Computed values

Ni3Sn2Sb2(001) (C2/m) (5.1 Å thick layer) was studied in DFT-PBEsol, where its work function equals 4.34 eV.

A sheet of Nb3SnS8 was studied in DFT-PBE, where its density of states within about 0.4 eV of the Fermi level equals 0.461 states/eV per atom.

Within DFT-r2SCAN, Ta2Nb2AsP3 (Cm) is found to have a density of states within about 0.4 eV of the Fermi level of 0.183 states/eV per atom.

Within optB86b-vdW, Pd2Co3NiO6(100) (C2/m) (21.4 Å thick layer) is found to have a work function of 5.30 eV.

rutile chromium(IV) oxide was studied in DFT-PBEsol, where its density of states within about 0.4 eV of the Fermi level equals 0.345 states/eV per atom, its spin polarisation near the Fermi level equals 97.53 % and its largest spin moment on one atom equals 2.064 μB.

V10B4PbSi (I422) was studied in DFT (LDA) (remark: doubtful: it includes the strain energy of another functional's geometry), where its formation energy equals -0.47 eV/atom.

Within DFT-PBEsol, the (100) surface of Si2CGe (Pmn21) (8.4 Å film) is found to have an electron affinity of 4.56 eV.

Within PBE+D3(BJ), 2H-tungsten(IV) selenide (P63/mmc) (ε_biaxial = -0.5%, strain plane (0001)) is found to have a lattice constant a of 3.264 Å and a lattice constant c of 12.81 Å. Measurements on unstrained WSe2 (P63/mmc) find a = 3.28 Å.

Within DFT (LDA), Ta3Nb2(001) (C2/m) (15.4 Å thick layer) is found to have a surface energy of 2.70 J/m2.

Within DFT-PBE, a neutral Nb vacancy defect (site 3 of 3) in TaNb2C3 (P2/m) (24 atoms per supercell, pure elements as reference) (remark: doubtful: it includes the strain energy of another functional's geometry) is found to have a formation energy of 4.60 eV.

The (010) surface of WNb (Cmmm) (18.2 Å film) was studied in DFT-r2SCAN (remark: doubtful: it includes the strain energy of another functional's geometry), where its surface energy equals 2.79 J/m2.

Cd2ZnS3(100) (C2) (12.0 Å thick layer) was studied in r2SCAN+D4, where its electron affinity equals 4.14 eV.

lithium metaniobate (LiNbO3) (C2/m) was studied in MACE-MPA-0 (machine-learned potential), where its volume equals 12.7 Å³/atom. Measurements on LiNbO3 (R3c) find a volume of 10.62 Å³/atom (293 K, diffraction).

Within DFT-HSE06, a neutral O interstitial in SnSb2Te4 (R-3m) (28-atom cell) is found to have a theoretical widest gap near the Fermi level of 0.526 eV and a theoretical gap between filled and empty levels of 0.526 eV.

Within PBE+D3, a two-dimensional (2D) nanosheet of Ga2TeSe (R3m) (layer count 4) (remark: doubtful) is found to have an ionization energy of 5.39 eV.

Neutral antisite Ga on the Li sublattice in Ga3Li (R-3m) (36-atom simulation cell, -1.6% equibiaxial strain parallel to (111)) was studied in DFT-PBE, where its mean outward shift of the defect site's first shell of neighbours equals 0.039 Å and its largest shift of a host atom equals 0.055 Å.

Within DFT (LDA), a two-dimensional (2D) nanosheet of boron antimonide (BSb) (Fmm2) (1 monolayer) is found to have an ionization energy of 4.77 eV.

Within DFT-PBE, a neutral Mg vacancy defect in MgZn3O4 (P3m1) (simulation box of 32 atoms) (remark: doubtful: the moment doesn't fit the electron count, so bands are partly filled on this k-mesh) is found to have a net spin moment of the cell of 1.752 μB and a largest spin moment on one atom of 0.328 μB.

zinc-blende carborundum(110) (H-terminated 6.2 Å slab) was studied in DFT-PBE, where its distance between the film's outermost nuclei other than H equals 4.616 Å and its shortest distance between two atoms other than H equals 1.874 Å.

Within revPBE, the (001) surface plane of cobalt sulfoantimonide (CoSbS) (P213) (8.8 Å thick layer) (remark: doubtful: it includes the strain energy of another functional's geometry) is found to have a surface energy of 0.90 J/m2.

Within DFT (LDA), WMoS3Te (P3m1) is found to have a theoretical widest gap near the Fermi level of 0.426 eV and a theoretical gap between filled and empty levels of 0.426 eV.

Within DFT-PBE, PdPtTe2(11-20) (P-3m1) (4.2 Å thick layer) is found to have a density of states within about 0.2 eV of the Fermi level of 1.147 states/eV per atom.

Within SevenNet-0 (machine-learned potential), a neutral Hg vacancy in CdHgSSe (P3m1) (36-atom cell, from the pure elements) is found to have a formation energy of 1.34 eV.

hcp scandium(0001) (P63/mmc) (7.6 Å thick layer) was studied in rSCAN, where its work function equals 3.79 eV. As measured, Sc (P63/mmc) has a work function of 3.5 eV.

Sr4Hf4Pb4BiAs (P1) was studied in MS2 (remark: doubtful: it includes the strain energy of another functional's geometry), where its energy of mixing from Sr2Hf2Pb2Bi and Sr2Hf2Pb2As in the Cc structure equals -9.074 meV/atom.

In2AlSb3(100) (I-4m2) (6.8 Å thick layer) was studied in PBE+D3(BJ) (remark: doubtful: it includes the strain energy of another functional's geometry), where its surface energy equals 0.65 J/m2.

N substituting for C in rock-salt GeC (Fm-3m) (1 in 16) was studied in DFT-PBEsol, where its substitution energy equals -2.09 eV.

Within rev-vdW-DF2, In2TeSe (P63mc) is found to have a formation energy of -0.37 eV/atom.

Within DFT-PBEsol, Pb5SeTe4(110) (I4/mmm) (9.6 Å thick layer) is found to have a mean distance to the nearest neighbour of 3.091 Å, a distance between the film's outermost nuclei of 6.413 Å and a shortest distance between two atoms of 2.906 Å.

Within DFT (LDA), a (001)-oriented film of nickel monosilicide (NiSi) (approx. thickness 14 Å, Pd instead of the outermost Ni) is found to have a theoretical band gap of 0.00 eV.

O substituting for N in TaWN2 (P-6m2) (25% O) was studied in DFT-r2SCAN, where its lattice constant a equals 2.893 Å, its lattice constant c equals 6.551 Å, its mean distance from the doped site to its 6 nearest neighbours equals 2.448 Å and its change in volume per atom equals 12.83 %.

Within DFT-PBEsol, LuScPCl(11-20) (R3m) (3.8 Å thick layer) is found to have a density of states within about 0.2 eV of the Fermi level of 0.694 states/eV per atom.